Simulation summary

KHI2 (I4/mcm)
functional: PBEsol+D3(BJ)
directionally averaged hole effective mass (harmonic mean): 0.653 mₑ

yttrium monocarbide (Cmcm, no. 63)
functional: DFT (LDA)
mean density of states in a window of roughly ±0.2 eV centred on EF: 0.436 states/eV per atom
average Fermi velocity: 4.790 10⁵ m/s

La2SeSPo (Cm)
functional: Hartree-Fock
calculated band-gap energy: 7.58 eV

AgCu3 (Cmmm, no. 65)
functional: DFT (LDA)
ΔHf: 0.10 eV atom⁻¹

perovskite potassium zinc fluoride (Pm-3m, no. 221)
functional: hybrid DFT (HSE06)
calculated direct band gap: 7.859 eV

Au2TiF6 (P-31m), on the lattice of Ag2TiF6
functional: DFT (PBEsol)
remark: without LO-TO splitting
top zone-centre optical mode: 590 cm⁻¹

B2NbV (Pmc21, no. 26)
functional: r2SCAN+SOC
ΔHf: -0.83 eV atom⁻¹

RhV2W (P4/mmm, no. 123)
functional: BLYP
remark: doubtful
average Fermi velocity: 2.208 10⁵ m/s

Al6As3GaP4 (R3m, no. 160), under biaxial strain of -2% in the (11-20) plane
functional: PET-OMat-S (machine-learned potential)
volume per atom: 21.4 Å3/atom

BaGa2In2 (I4/mmm, no. 139)
functional: AM05
lowest ω_opt(Γ) (< 0 if imaginary): 48.62 cm⁻¹

CuPtSrZn (R3m, no. 160)
functional: BEEF-vdW
ΔHf: -0.51 eV atom⁻¹

Br2LiRb (Immm, no. 71), under uniaxial strain of +0.75% in the [100] direction
functional: MACE-MPA-0 (machine-learned potential)
volume per atom: 33.4 Å3/atom
measured: unstrained Br2LiRb (Cmcm): volume 31.56 Å³/atom (diffraction)